First-principles data

vanadium trichloride (VCl3) (R-3, #148) | rVV10 | V spin moment: 1.69 μB
cubic vanadium(II) oxide | PBE+U | V spin moment: 2.19 μB
VCo3 (P63/mmc, #194) | rVV10 | V spin moment: 0.00 μB | Co spin moment: 0.00 μB
vanadium oxymonochloride (VOCl) (Pmmn, #59) | revTPSS (remark: it relaxed far from the starting structure) | V spin moment: 1.43 μB; vs experimental value: ordered moment = 1.3 μB (for V, 2 K, neutron powder diffraction)
LaVI5O16 (P21/c) | revPBE+D3 | V spin moment: 0.66 μB
Sr2(VO)3(SeO3)5 (Pnma, #62) | r2SCAN+D4 | V spin moment: 0.70 μB
D022 VNi3 (I4/mmm, #139) | LAK | V spin moment: 0.00 μB | Ni spin moment: 0.00 μB
A15 trivanadium silicide (Pm-3n, #223) | r2SCAN+D3 | V spin moment: 0.18 μB
Ru2VSi (Fm-3m) | PBEsol | V spin moment: 0.74 μB
A15 V3Sn | B3LYP | V spin moment: 1.93 μB
lacunar spinel GaV4Se8 (F-43m) | revPBE+D3 | V spin moment: 1.15 μB
A15 V3Ge (Pm-3n) | AM05 | V spin moment: 0.00 μB
rock-salt vanadium(III) nitride | PBE+U | V spin moment: 1.37 μB
Magnéli phase tetravanadium heptoxide | HSE06 | V spin moment: 1.48 μB
V5Ge3 (I4/mcm, #140) | revPBE | V spin moment: 0.00 μB
lacunar spinel AlV4S8 (F-43m, #216) | vdW-DF-cx | V spin moment: 0.15 μB
Pb2(VO)3(SeO3)5 (Pnma, #62) | HSE06+D3 | V spin moment: 0.70 μB
vanadyl molybdate (VMoO5) (P4/n, #85) | rVV10 | V spin moment: 0.52 μB; vs experimental value: ordered moment = 0.41 μB (for V, 2 K, neutron powder diffraction)
C40 vanadium disilicide (P6422, #181) | rev-vdW-DF2 | V spin moment: 0.00 μB
vanadium metal (V) (Im-3m, #229) | r2SCAN0 | V spin moment: 0.89 μB
V2CAs (P63/mmc, #194) | HSEsol | V spin moment: 0.00 μB
C15 HfV2 (Fd-3m) | r2SCAN+rVV10 | V spin moment: 1.16 μB
Magnéli phase V5O9 (P-1) | r2SCAN0 | V spin moment: 1.55 μB
Ru2VGe (Fm-3m) | PBEsol | V spin moment: 0.85 μB
TiAl3-type VPt3 | SCAN | V spin moment: 1.27 μB | Pt spin moment: 0.10 μB; vs experimental value: VPt3 (phase not stated): ordered moment = 1 μB (for V, 1.7 K, atomically ordered)
Heusler Ni2VSn (Fm-3m, #225) | HSE06 | V spin moment: 2.06 μB
Rh2VSn (I4/mmm, #139) | HSE06+D3 | V spin moment: 1.98 μB
KV4O10 (Cmcm, #63) | PBE+U | V spin moment: 0.30 μB
C15 ZrV2 (Fd-3m, #227) | r2SCAN+D3 | V spin moment: 1.05 μB
corundum-type V2O3 (R-3c) | vdW-DF2 | V spin moment: 1.28 μB; vs experimental value: ordered moment = 1.2 μB (for V)
NaV2O5 (Pmmn) | r2SCAN+U | V spin moment: 0.39 μB
GaV4S8 (F-43m, #216) | vdW-DF2 | V spin moment: 1.12 μB; vs experimental value: GaV4S8 (R3m): ordered moment = 0.3 μB (for V, the larger of two sites' moments, at 1.5 K, by neutron diffraction, on a powder)